DFT results

4H-SiC [P63mc] by r²SCAN => volume 10 Å³ per atom [lab value: SiC (R3m): volume 10.35 Å³/atom (diffraction)]
Mg3MoO6 [R3, No. 146] by r2SCAN, of the electrons alone, at long wavelengths => birefringence 0.023, refractive index 2.062
SrSbSe2F [P4/nmm, No. 129] by r2SCAN+rVV10 (remark: without spin-orbit coupling) => calculated band gap 0.0 eV
Ta4Nb4Ru [R3, No. 146] by r2SCAN+rVV10 => bulk modulus 207 GPa
Cs2NaInBi2 [Ibam, No. 72] by r2SCAN+rVV10 => shear modulus 8 GPa, Young's modulus 20 GPa
MoSb14O24 [P1, No. 1] by r2SCANh => formation energy -1.4 eV per atom
HfTiN2 [P6_3/mmc, No. 194], spin-orbit: if heavy by Ziman's formula (on r2SCAN's electron-phonon coupling, with PBEsol's spin-orbit correction) => rise of the phonon-limited resistivity with temperature at 300 K 0.431 % per K
Sr3Nb4O12 [Im-3, No. 204] by r²SCAN => formation energy -3.1 eV per atom
MgBeTe2 [Pna2_1, No. 33] by an optimally tuned hybrid with spin-orbit coupling => calculated band gap 3.6 eV
columbite-type NiV2O6 [Pbcn] by r2SCAN+U => bulk modulus 168 GPa
Cs4FeGa3S8 [P1, No. 1], temperature: 300, mass of: Cs, mass: 23.0 by Boltzmann equation in r2SCAN, with Cs's mass set to 23 (remark: without scattering by spins) => mean lattice thermal conductivity at 300 K by the Boltzmann equation in r2SCAN, with one element's mass changed 1.26 W/(m K), lattice thermal conductivity in its best direction at 300 K by the Boltzmann equation in r2SCAN, with one element's mass changed 2.62 W/(m K), lattice thermal conductivity in its worst direction at 300 K by the Boltzmann equation in r2SCAN, with one element's mass changed 0.56 W/(m K), ratio of the best direction's lattice thermal conductivity to the worst's at 300 K by the Boltzmann equation in r2SCAN, with one element's mass changed 4.66, mean lattice thermal conductivity with one isotope of each element at 300 K by the Boltzmann equation in r2SCAN, with one element's mass changed 1.27 W/(m K), lattice thermal conductivity along a at 300 K by the Boltzmann equation in r2SCAN, with one element's mass changed 2.62 W/(m K)
Mg2NF [I4_1/amd, No. 141] by r2SCAN+rVV10 => density 3.12 g/cm³, energy above competing phases 1 meV/atom, cohesive energy 4.39 eV/atom [lab value: density 3.07 g/cm³ (tetragonal, X-ray density, powder X-ray diffraction)]
Ti3Sb [Pm-3n, No. 223] by r²SCAN => formation energy -0.4 eV per atom
Ta5Al3B(11-20) [P6_3/mcm, No. 193] by r²SCAN => work function 4.7 eV
RbIn3O5 [Pnma], (101) surface by r²SCAN => ionization potential 4.7 eV
Ni6GeO8 [Fm-3m, No. 225] by r2SCAN+U => net magnetic moment 0.0 μB per atom
NiV4(PO4)6 [P-1, No. 2], temperature: 300 by r2SCAN+U => share of the heat-carrying phonons' scattering that is by four-phonon collisions at 300 K by the Boltzmann equation in r2SCAN+U 10.7 %, free path beyond which half of the heat is carried at 300 K by the Boltzmann equation in r2SCAN+U 23.7 nm
silicon monoselenide [Cmc2_1, No. 36], temperature: 600, bands: hse06, carriers: holes, doping: 19 by AMSET (r2SCAN's bands fitted to HSE06's, with spin-orbit coupling) => Seebeck coefficient with 10¹⁹ holes per cm³ at 600 K by AMSET 401 μV/K, peak power factor with holes at 600 K by AMSET 21.9 μW/(cm K²), peak power factor with holes at 600 K by AMSET along the best axis 59.6 μW/(cm K²), ratio of the best axis's peak power factor with holes at 600 K by AMSET to the worst axis's at that doping 181.5, peak figure of merit with holes at 600 K for an assumed lattice 0.83
MgZn3Se4 [I-42m, No. 121] by r2SCANh => calculated least direct gap 2.78 eV, calculated band gap with spin-orbit coupling 2.65 eV, density 4.72 g/cm³, energy above competing phases 11 meV/atom
FeAl6(101) [Cmcm, No. 63], NSP calculation by r²SCAN => surface energy 1.3 J/m²
zirconium tin carbide MAX phase by r²SCAN => coherence length without defects in r2SCAN 5236 nm, London penetration depth without defects in r2SCAN 47 nm, product of λ and the phonons' mean square energy in r2SCAN 325 meV², logarithmic mean energy of the phonons that couple in r2SCAN 19.8 meV
Y3InN [Pm-3m, No. 221] by r2SCAN, for the best-conducting or the mean polarisation => photon energy at which transitions between bands give an ε2 of 1 for the best-conducting or the mean polarisation 1.07 eV, energy of the lowest plasmon for the best-conducting or the mean polarisation 0.71 eV
Ag3AsS4 [Pmn21] by TASK => calculated excess of the least direct gap over the band gap in TASK 0.00 eV
Ca2FePdO6 [P21/c], element: Fe by r2SCAN, calibrated => isomer shift of ⁵⁷Fe 0.11 mm/s